r²SCAN+rVV10 run on AlGeTe in R-3m finished: average volume per atom = 28.1 Å³/atom
GGA-PBE run on TlSbSeS in #160 finished: average volume per atom = 28.0 Å³/atom
r²SCAN run on RbSc(SO4)2 in #147 finished: average volume per atom = 15.2 Å³/atom
r²SCAN+rVV10 run on TlPSe2S in #65 finished: average volume per atom = 28.1 Å³/atom
r²SCAN+rVV10 run on RhTe6Cl3 in #167 finished: average volume per atom = 29.0 Å³/atom
r²SCAN run on FeTe2 in Pa-3 finished: average volume per atom = 24.7 Å³/atom [observed: FeTe2 (Pnnm): volume 21.44 Å³/atom (diffraction)]
r²SCAN+rVV10 run on thallium telluride Tl5Te3 in #140 finished: average volume per atom = 33.1 Å³/atom [observed: volume 31.37 Å³/atom (diffraction)]
r²SCAN run on Li-Pd-Pb compound LiPd2Pb in #225 finished: average volume per atom = 16.6 Å³/atom [observed: volume 16.26 Å³/atom (diffraction)]
r²SCAN run on Sr-Pt-In compound SrPt3In2 in #183 finished: average volume per atom = 21.2 Å³/atom
GGA-PBEsol run on Ti2B2C in #194 finished: average volume per atom = 9.0 Å³/atom
r²SCAN run on Lu-Mg-In compound LuMgIn in #189 finished: average volume per atom = 24.1 Å³/atom
r²SCAN+rVV10 run on Cs-Ba-Bi compound CsBaBi in #129 finished: average volume per atom = 53.8 Å³/atom
r²SCAN+rVV10 run on K2CaH2F2 in I4/mmm finished: average volume per atom = 18.9 Å³/atom
HSE run on CaZn2O3 in Pmn21 finished: average volume per atom = 12.8 Å³/atom
r²SCAN run on LiPSe2 in #7 finished: average volume per atom = 21.5 Å³/atom
GGA-PBEsol run on Ca2ScTaO6 in R3 finished: average volume per atom = 12.3 Å³/atom
r²SCAN run on strontium copper scandium sulfide SrCuScS3 in #63 finished: average volume per atom = 20.1 Å³/atom
r²SCAN run on Sr3(BO3)P in #194 finished: average volume per atom = 19.1 Å³/atom [observed: volume 19.02 Å³/atom (diffraction)]
r²SCAN+rVV10 run on AgI3O8 in #82 finished: average volume per atom = 15.6 Å³/atom [observed: volume 16.15 Å³/atom (293 K, diffraction)]
r²SCAN run on magnesium rhodium phosphide Mg4Rh7P6 in #229 finished: average volume per atom = 14.2 Å³/atom [observed: volume 14.18 Å³/atom (diffraction)]
r²SCAN run on Li-Zn-Al-Sn compound Li12Zn3Al3Sn2 in #160 finished: average volume per atom = 15.9 Å³/atom
HSE run on MgZnO2 in I41/amd finished: average volume per atom = 9.5 Å³/atom
r²SCAN run on LiGaSi2O6 in #5 finished: average volume per atom = 13.1 Å³/atom [observed: LiGaSi2O6 (P21/c): volume 10.08 Å³/atom (273 K, diffraction)]
r²SCAN run on lithium beryllium scandium nitride LiBeScN2 in #156 finished: average volume per atom = 8.7 Å³/atom